HSE06@PBE predicts that an atomically thin sheet of As4P3Br3 (-1.2% uniaxial strain along the shortest lattice vector) has a calculated band gap of 1.61 eV.
PBE0 predicts that GeSi2O6 (C2) (+0.8% uniaxial strain along [001]) has a calculated band gap of 7.24 eV.
HSE03 predicts that Lu2GaScS6 (P-6m2) has a calculated band gap of 1.44 eV.
r2SCAN+D3(BJ) predicts that K2InGaCl6 (Fm-3m) has a calculated band gap of 1.05 eV.
DFT (LDA) predicts that YScN2 (P2/m) has a calculated band gap of 0.00 eV.
r2SCANh predicts that GaAl5P3As3 (P3m1) (under 1 GPa pressure) has a calculated band gap of 2.13 eV.
Experimentally, LaAuAl3 (I4mm) at ambient pressure has a band gap of 0 eV (a metal, no gap). r2SCAN+rVV10 predicts that LaAuAl3 (I4mm) (under 3 GPa pressure) has a calculated band gap of 0.00 eV.
DFT (LDA) gives Al2PAs (P3m1) a calculated band gap of 1.13 eV.
WC predicts that CsRbBa2I6 (P4/mmm) (at 2 GPa) has a calculated band gap of 3.66 eV.
DFT (r2SCAN) predicts that Ti3Co3Ge2Si (P-6) (uniaxial strain ε = +1.2% along [1-100]) has a calculated band gap of 0.00 eV.
HSE06@PBE predicts that LiBaLaTeO6 (F-43m) (under 8 GPa pressure) has a calculated band gap of 5.82 eV.
PBE0@PBE gives TaNbO5 (Cm) a calculated band gap of 4.71 eV.
DFT-PBE predicts that Mo4AlS8 (F-43m) ((001)-plane biaxial strain: +1.5%) has a calculated band gap of 0.00 eV.
r2SCAN+SOC predicts that ScB7N8 (P-6m2) has a calculated band gap of 0.00 eV.
PBE0@PBE predicts that PbSiN2 (P3m1) has a calculated band gap of 2.00 eV.
Experiment gives unstrained TaTe2 (C2/m) a band gap of 0 eV (metallic, no gap). DFT-PBE predicts that 1T'-tantalum ditelluride (uniaxial strain ε = -1.5% along [100]) has a calculated band gap of 0.00 eV.
GLLB-SC gives an atomically thin sheet of In4Se3S (under an in-plane biaxial strain of +4%) a calculated band gap of 1.70 eV.
As measured, HfTiO4 (orthorhombic, Pbcn) has an optical gap of 3.42 eV (film, annealed, indirect allowed transition, XPS Hf:Ti 0.38:0.62, optical absorption). DFT (LDA) gives hafnium titanate (HfTiO4) (I-4m2) (under 5 GPa pressure) a calculated band gap of 2.23 eV.
HSE06@PBE predicts that Na2Zn2CSe (P4mm) has a calculated band gap of 1.26 eV.
Experimentally, InGaP2 (phase not stated) has a band gap of 1.83 eV (p-type layer in tandem cell). GW (G₀W₀@PBE) predicts that InGaP2 (P3m1) has a calculated band gap of 1.38 eV.
Experiment gives C (diamond, Fd-3m) a band gap of 5.4 eV (0 K). DFT-PBE gives BC8 carbon a calculated band gap of 2.47 eV.
DFT (r2SCAN) gives PdSb2S6 (C2/m) a calculated band gap of 0.00 eV.
As measured, Bi2Se3 (tetradymite type, R-3m) has a band gap of 0.28 eV. HSE06@PBE predicts that bismuth selenide (Bi2Se3) (Pnma) has a calculated band gap of 1.37 eV.
DFT-PBEsol gives LiCdH2 (P4/mmm) (under 5 GPa pressure) a calculated band gap of 0.00 eV.
vdW-DF-C09 gives TaNbO4 (Pmmm) (uniaxial strain ε = -1.2% along [010]) a calculated band gap of 0.00 eV.
PBEsol+D3 predicts that Cs2SbCl6 (I4_1/amd) has a calculated band gap of 0.00 eV.
hybrid DFT (HSE06) gives LaPbAlTiO6 (P42/mmc) (-1% biaxial strain in the (001) plane) a calculated band gap of 3.36 eV.
Experiment gives unstrained BC2N (phase not stated) a band gap of 2.1 eV (indirect, high-resolution EELS). HSE06@PBE gives BC2N (P2221) (+2% uniaxial strain along [001]) a calculated band gap of 3.52 eV.
DFT-PBE gives SnGeSi2O8 (P2/m) (uniaxial strain ε = +3% along [010]) a calculated band gap of 1.92 eV.
RPBE gives RuCoNi2Si8 (Cmmm) ((001)-plane biaxial strain: +2.25%) a calculated band gap of 0.00 eV.
DFT-PBEsol gives T2-V5B2Si (+2.4% strain along the [100] axis, no transverse cell relaxation) a calculated band gap of 0.00 eV.
DFT-PBE gives In2TeS (Fmmm) (+1.2% shear strain between [100] and [010]) a calculated band gap of 0.00 eV.